First-principles data

HSE06 gives Ta2PtAl3 [R-3m, rhombohedral] a frequency of the lowest Γ-point optical mode (negative values denote imaginary frequencies) of 91.99 cm-1.

r2SCAN predicts that ordered ZnSe0.75Te0.25 [R3m, rhombohedral] has a frequency of the lowest Γ-point optical mode (negative values denote imaginary frequencies) of 39.00 cm-1.

r2SCAN gives BaLaCu2Sb2 [P-3m1, trigonal] an E_f of -0.88 eV/atom.

optB88-vdW predicts that Li2Ta2SeS3 [P3m1] (+0.75% uniaxial strain along [1-100]) has a calculated minimum direct band gap of 1.302 eV.

HSEsol predicts that Pd2P [Fm-3m, cubic] has a density of states N(E) averaged over approximately E_F ± 0.2 eV of 0.510 states/eV per atom and a mean Fermi velocity ⟨v_F⟩ of 7.762 10⁵ m/s.

HSE06 predicts that K2ThSb2 [P-3m1, trigonal] has an elastic tensor component C13 of 11.53 GPa, an elastic tensor component C33 of 16.27 GPa, an elastic tensor component C44 of 13.87 GPa, a polycrystalline Poisson's ratio ν (Hill average) of 0.219, an aggregate compressional wave velocity V_P of 2.729 km s⁻¹ and a transverse sound velocity v_t of the polycrystalline aggregate of 1.637 km s⁻¹.

HSE03 gives WMoPt2 [P4/mmm] (on the lattice of WMoRh2) a density of states N(E) averaged over approximately E_F ± 0.2 eV of 0.694 states/eV per atom.

HSE06 predicts that WVC2 [R-3m, rhombohedral] has a density of states N(E) averaged over approximately E_F ± 0.2 eV of 0.410 states/eV per atom and a mean Fermi velocity ⟨v_F⟩ of 7.403 10⁵ m/s.

In the lab, unstrained GeBi4Te7 (layered, alternating Bi2Te3 quintuple and GeBi2Te4 septuple layers, PbBi4Te7 type, P-3m1) shows a band gap of 0.17 eV (single crystal, 23 K, ARPES). optB86b-vdW gives GeBi4Te7 [P-3m1, trigonal] ((0001) biaxial strain, ε = -3%) a calculated minimum direct band gap of 0.780 eV.

HSE06 predicts that HgO2 [Pa-3] (at 10 GPa) (remark: doubtful) has a calculated band gap E_g of 1.11 eV.

PBEsol predicts that SrAuSi [Pmma, orthorhombic] has a transverse sound velocity v_t of the polycrystalline aggregate of 1.959 km s⁻¹ and a Debye characteristic temperature from elastic data of 226.6 K.

PBEsol predicts that ordered In0.25Ga0.75As [P-43m, cubic] (remark: without LO-TO splitting) has an ω_max(Γ) of 248 cm-1.

LDA predicts that Ta3Pd [Pm-3n, cubic] (remark: without LO-TO splitting) has an ω_max(Γ) of 245 cm-1.

r2SCAN predicts that Sc3Ru2Si [P4/mmm] has an atomic volume of 16.7 Å³ per atom.

HSE06+D3(BJ) gives WSTe [R3m, rhombohedral] a calculated band gap E_g of 0.75 eV.

PBEsol gives La2AgSi [Fm-3m] a Debye characteristic temperature from elastic data of 195.8 K.